DFT results

[r²SCAN+rVV10] Co3Ni2Pt (No. 123): N(E) within ~0.2 eV of E_F = 0.810 states/eV per atom, near-E_F spin polarization = -62.68 %, maximum local spin moment = 2.032 Bohr magnetons
[optB88-vdW] GaNiPt2 (No. 123): N(E) within ~0.2 eV of E_F = 0.806 states/eV per atom, average Fermi velocity = 2.865 10⁵ m/s, near-E_F spin polarization = -17.84 %, maximum local spin moment = 0.449 Bohr magnetons
[r2SCAN] AlTi2C (No. 166): N(E) within ~0.2 eV of E_F = 0.326 states/eV per atom, average Fermi velocity = 4.370 10⁵ m/s
[PBEsol] CuNiZr4 (No. 65): N(E) within ~0.2 eV of E_F = 0.765 states/eV per atom, G_Hill = 46.23 GPa, Young's modulus E in the Hill approximation = 123.4 GPa, direction-averaged Drude plasma frequency = 3.749 eV, ρ × λ (directional average) = 15.45 10⁻¹⁶ Ω m², VRH Poisson's ratio = 0.335
[PBEsol] Sn4CuPd2 (No. 166), (10-10) in-plane biaxial strain of -1.6%: N(E) within ~0.2 eV of E_F = 0.361 states/eV per atom, energy relative to the unstrained structure = 4.005 meV per atom, mean biaxial stress (tension positive) = -2.000 GPa
[OFR2] Mo7Ir (Pm-3), on the lattice of Ta7Ir (remark: doubtful): N(E) within ~0.2 eV of E_F = 0.841 states/eV per atom
[r2SCAN] AuAg2MnS4 (No. 121), (001) in-plane biaxial strain of +0.5%: N(E) within ~0.2 eV of E_F = 0.487 states/eV per atom, near-E_F spin polarization = 51.02 %, maximum local spin moment = 3.053 Bohr magnetons, energy relative to the unstrained structure = 0.106 meV per atom, mean biaxial stress (tension positive) = 0.126 GPa
[LDA] AlW (No. 123): N(E) within ~0.2 eV of E_F = 0.540 states/eV per atom, average Fermi velocity = 7.825 10⁵ m/s
[HSE06] Al4Ir5Ge (No. 123), under uniaxial strain of +2% in the [110] direction, other dimensions fixed (remark: doubtful): N(E) within ~0.2 eV of E_F = 0.199 states/eV per atom
[PBEsol] cubic GaMn3 (No. 225): N(E) within ~0.2 eV of E_F = 1.108 states/eV per atom, average Fermi velocity = 1.511 10⁵ m/s, maximum local spin moment = 2.549 Bohr magnetons; vs experiment: GaMn3 (I4/mmm): ordered moment 3 μB (powder, for Mn, neutron diffraction)
[r2SCAN] LiSi2Sb3 (No. 44): N(E) within ~0.2 eV of E_F = 0.092 states/eV per atom
[r2SCAN] ZrSc3N4 (No. 65): N(E) within ~0.2 eV of E_F = 0.144 states/eV per atom
[PBEsol] ZrRhPdAu (Pmmm): N(E) within ~0.2 eV of E_F = 0.186 states/eV per atom, average Fermi velocity = 3.706 10⁵ m/s, G_Hill = 96.73 GPa, Young's modulus E in the Hill approximation = 251.0 GPa, VRH Poisson's ratio = 0.297, speed of sound (longitudinal, polycrystalline) = 5.087 km/s
[HISS] ScLuAsTe (No. 160): N(E) within ~0.2 eV of E_F = 0.406 states/eV per atom, average Fermi velocity = 4.718 10⁵ m/s
[LDA (VWN)] Fe3WSi2 (No. 123), uniaxially strained by +0.75% along [100]: N(E) within ~0.2 eV of E_F = 0.534 states/eV per atom
[PBEsol+U] MnPb2O3 (No. 71) (remark: not the ground state): N(E) within ~0.2 eV of E_F = 0.154 states/eV per atom, near-E_F spin polarization = 2.01 %, maximum local spin moment = 3.904 Bohr magnetons
[HSE06] VRu2 (Immm): N(E) within ~0.2 eV of E_F = 0.894 states/eV per atom, average Fermi velocity = 4.637 10⁵ m/s
[WC+SOC] ordered Hf0.5Zr0.5NbGe (No. 107): N(E) within ~0.2 eV of E_F = 0.488 states/eV per atom
[WC] Ga2ZnY (No. 123): N(E) within ~0.2 eV of E_F = 0.292 states/eV per atom, average Fermi velocity = 8.405 10⁵ m/s
[r2SCAN] SnHfZr (No. 129): N(E) within ~0.2 eV of E_F = 0.696 states/eV per atom, direction-averaged Drude plasma frequency = 3.818 eV, Drude plasma frequency for light polarized in the basal plane = 4.478 eV, ħω_p,c = 1.904 eV, ρ × λ (directional average) = 15.39 10⁻¹⁶ Ω m², resistivity–mean free path product in the basal plane = 11.30 10⁻¹⁶ Ω m²
[SCAN+rVV10] BaGe2Si2 (No. 164): N(E) within ~0.2 eV of E_F = 0.248 states/eV per atom
[LDA (VWN)] LaYSi2 (No. 26): N(E) within ~0.2 eV of E_F = 0.700 states/eV per atom
[r2SCAN] NiZrSi (No. 186), in the TiNiSi lattice: N(E) within ~0.2 eV of E_F = 0.225 states/eV per atom, direction-averaged Drude plasma frequency = 2.036 eV, Drude plasma frequency for light polarized in the basal plane = 2.242 eV, ħω_p,c = 1.541 eV, ρ × λ (directional average) = 40.88 10⁻¹⁶ Ω m², resistivity–mean free path product in the basal plane = 38.94 10⁻¹⁶ Ω m²
[r²SCAN+rVV10] TaCu (Cmmm), on the lattice of TaAl: N(E) within ~0.2 eV of E_F = 0.851 states/eV per atom, average Fermi velocity = 5.242 10⁵ m/s